DFT results

formula	symmetry	system	method	remark	result	measured
ThCr2Si2-type KNi<sub>2</sub>Se<sub>2</sub>	-	at 1.5 GPa	PBE	-	volume 20 Å³ per atom	KNi2Se2 (I4/mmm) at ambient pressure: volume = 20.49 Å³/atom (diffraction)
Pt<sub>3</sub>CoGe<sub>2</sub>Si<sub>2</sub>	Pm	-	PBE	-	density of states within about 0.2 eV of the Fermi level 0.291 states/eV per atom	-
MnCo<sub>7</sub>	P4/mmm	-	r2SCAN	doubtful: it includes the strain energy of another functional's geometry	formation energy 0.0 eV per atom	-
Rb<sub>2</sub>MoHgF<sub>6</sub>	Fm-3m	-	PW91	doubtful: it includes the strain energy of another functional's geometry	formation energy -2.3 eV per atom	-
Sc<sub>2</sub>InN<sub>3</sub>	I4/mmm	uniaxial strain ε = -2.25% along [001]	PBE	-	lattice constant a 3.257 Å; lattice constant c 13.52 Å; density 5.713 g/cm³; mean distance to the nearest neighbour 2.213 Å; shortest distance from Sc to its first shell of neighbours 2.177 Å; longest distance from Sc to its first shell of neighbours 2.304 Å	-
rhombohedral Sb<sub>2</sub>Se<sub>3</sub>	-	-	LDA	-	lowest optical phonon at the zone centre (negative if imaginary) 57.76 cm⁻¹	-
Li<sub>2</sub>TaAsO<sub>6</sub>	R-3	lattice fixed to that of Li<sub>2</sub>TaNbO<sub>6</sub>	PBEsol	-	mean distance to the nearest neighbour 1.937 Å; mean distance from the As site to its 6 nearest neighbours 1.876 Å	-
antifluorite Rb<sub>2</sub>Se	Fm-3m	+1.6% (110) biaxial strain	GW (G0W0@PBE)	-	computed smallest direct gap 3.439 eV	-
K<sub>2</sub>YV<sub>5</sub>O<sub>15</sub>	Cmmm	-	PBE+U	-	formation energy -2.5 eV per atom	-
GaAlN2	P3m1	-1.5% uniaxial strain along [1-100]	GW (G0W0@LDA)	-	computed smallest direct gap 4.334 eV	-
hexagonal close-packed Ru	-	under biaxial strain of +2.25% in the (10-10) plane, other dimensions fixed	PBE	without LO-TO splitting	highest zone-center phonon frequency 213 cm⁻¹	-
Ge<sub>3</sub>Si<sub>3</sub>N<sub>8</sub>	P-6	ε = +3% along [1-100], all other strain components zero	PBEsol	-	uniaxial stress, positive in tension 10.05 GPa	-
NiIBr	-	sheet	PBE	-	largest spin moment on one atom 1.339 μB	-
Mg<sub>2</sub>ZrTiO<sub>6</sub>	R3	-	SevenNet-0 (machine-learned potential)	-	lowest optical phonon at the zone centre (negative if imaginary) 163.8 cm⁻¹	-
Ni4GeSi3	R3	-	MACE-MPA-0 (machine-learned potential)	-	volume 12 Å³ per atom	-
TlGaTeSe	P4/mbm	-	PBEsol	-	hole mass (harmonic mean over directions) 0.431 m_e; energy relative to the Ima2 order -4.872 meV/atom	-